Calculated properties

Task: estimate the DFT (r2SCAN) result for Ca3Al2O6 in I4/mmm.
Answer: volume 11 Å³ per atom
In experiments on Ca3Al2O6 (Pm-3m), the volume is 13.43 Å³/atom (diffraction).

Task: estimate the DFT (r2SCAN) result for Li₄CaZnFe₄O₁₀ in P1.
Answer: volume 12 Å³ per atom

Task: estimate the DFT (r2SCAN) result for Mn₃Cu₃GeAs₂ in Pmmn.
Answer: volume 15 Å³ per atom

Q: What does r2SCAN+rVV10 give for alpha-GaAsO₄?
A: The volume is 13 Å³ per atom.
As measured, GaAsO4 (P3121) has a volume of 13.63 Å³/atom (293 K, diffraction).